Computed values

Ba₆Ni₅O₁₅ in R32 by SOGGA11 → largest atomic spin magnetic moment 1.522 μB
Zr₆FeCo₅ in Cmmm, (010) facet, film 13.3 angstroms in thickness by BEEF-vdW (remark: doubtful: it includes the strain energy of another functional's geometry) → surface energy γ 1.77 J m-2
Sc₂Co₃Al, thin film exposing the (101̄0) face, thickness: approx. 9 Å, indexing: ordered cell, substitution: Ni for outermost Co by LDA → electronic DOS in a window of about ±0.2 eV centered on the Fermi energy 1.080 states/eV per atom, largest atomic spin magnetic moment 0.013 μB
TiPt₂CuAl₂ in P2/m, (110) facet, film 3.8 angstroms in thickness by HSEsol → work function φ 4.30 eV
sodium perrhenate in I4₁/a, (001) facet, film 5.8 angstroms in thickness by r²SCAN → electron affinity 4.32 eV
tellurium in P2₁2₁2₁ by HISS+SOC → calculated electronic band gap 0.83 eV [observed: Te (P3121): band gap = 0.34 eV (at 10 K, by optical absorption, on a single crystal)]
hexagonal gallium sesquisulfide by HSE03 → calculated largest spacing between adjacent energy levels near the Fermi level 2.680 eV, calculated gap between the highest occupied and lowest unoccupied levels 2.680 eV [observed: Ga2S3 (Cc): band gap = 3.2 eV]
SrCo₂Sb₂ in I4/mmm by BEEF-vdW → total magnetic moment per atom 0.33 μB/atom
β-RbCO₂, neutral Heᵢ defect, pure-element reservoirs, 32-atom supercell by HSE → ΔEf 0.47 eV
ordered Mg₀.₅Cd₀.₅Te₀.₅S₀.₅ in Cm by SOGGA → formation enthalpy -0.70 eV per atom
GeScGaTe₄ in I4̄ by vdW-DF-cx → formation enthalpy -0.38 eV per atom
SrAgCrSe₃ in P2₁/m, neutral V_Cr defect, pure-element reservoirs, 24-atom supercell by r²SCAN+rVV10 → ΔEf 3.22 eV
GeSi₈C in Imm2, P_Si defect (site 5 of 8), 1/40 substitution by PET-OMat-S (machine-learned potential) → substitution energy E_sub -0.20 eV
hP12-tungsten diboride, Cd_W defect, 1/16 substitution by r²SCAN+SOC (remark: doubtful: it includes the strain energy of another functional's geometry) → substitution energy E_sub 4.06 eV
LaNiRuGe₂ in I4̄m2, (100) facet, film 8.1 angstroms in thickness by SevenNet-l3i5 (machine-learned potential) (remark: doubtful: the cells may differ in a second way, such as a distortion that only some of them made, so their differences needn't come from the stated change) → surface energy γ 1.09 J m-2
InBiO₄ in Cmmm, (010) facet, film 10.6 angstroms in thickness by r²SCAN+D3(BJ)-ATM → surface energy γ 0.79 J m-2
Ta₂W₃S₁₀ in P1, O_S defect (site 10 of 10), 1/20 substitution by HSE06+D3(BJ) → electronic DOS in a window of about ±0.4 eV centered on the Fermi energy 0.182 states/eV per atom
ordered In₀.₃₇₅Al₀.₆₂₅P₀.₇₅Sb₀.₂₅ in Cm, neutral V_Sb defect (next to 4 Al), 48-atom supercell by r²SCAN → mean outward NN displacement Δr around the defect -0.578 Å, largest displacement of a host atom 1.496 Å
Sc₂Ag₂Al in Cmmm, (110) facet, film 8.4 angstroms in thickness by GGA-PBEsol → work function φ 3.28 eV
ordered Ag₂HgSi₀.₅Ge₀.₅STe₃ in Cm by HSE → average distance between each Ge atom and its closest neighbour 2.188 Å, average distance between each Si atom and its closest neighbour 2.080 Å
Ni₃AuBi₈ in R3̄, (0001) facet, film 11.2 angstroms in thickness by HSE → calculated electronic band gap 0.00 eV
lutetium oxybromide in R3̄m, two-dimensional crystal, layer number N = 1 by r²SCAN+D3(BJ) → cleavage energy Ecl 0.26 J m-2
niobium gallium carbide MAX phase in P6₃/mmc, Si_C defect, 1/8 substitution by LDA (remark: doubtful: it includes the strain energy of another functional's geometry) → substitution energy E_sub 3.26 eV
ZrAu₂ in I4/mmm, (110) facet, film 12.5 angstroms in thickness by optB86b-vdW → work function φ 4.57 eV
Sc3CF3 in R-3, sheet, 2 layers by r²SCAN+D3(BJ) → work function φ 3.24 eV
cadmium cyanamide in R3̄m, Mn_Cd defect, 1/13 substitution by r²SCAN → total magnetization of the cell 5 μB, largest atomic spin magnetic moment 4.408 μB
Y3NbO7 in C2221 by r²SCAN → Debye temperature (elastic) 549.6 K
Mn₅Co in P6̄2m by MEAM (force field) → isotropic shear modulus μ (Hill approximation) 39.35 GPa, aggregate Young's modulus Y (VRH) 108.5 GPa, C11 207.5 GPa, C12 128.0 GPa, C13 109.2 GPa, C33 226.3 GPa
InAl₅Sb₆ in P3m1, Sn_In defect, 1/4 substitution by r²SCAN → substitution energy E_sub 1.25 eV
Mg₄IrCu₂ in R3̄m, (0001) facet, film 14.1 angstroms in thickness by HSE (remark: doubtful: it includes the strain energy of another functional's geometry) → surface energy γ 0.86 J m-2
ordered ScHf₀.₅Zr₂Ti₀.₅ in P4/mmm, neutral Oᵢ defect, pure-element reservoirs, 32-atom supercell by GGA-PBEsol → ΔEf -5.90 eV
Ba₅As₃ in P6₃/mcm by PET-MAD-S 1.6 (machine-learned potential) → formation enthalpy -1.26 eV per atom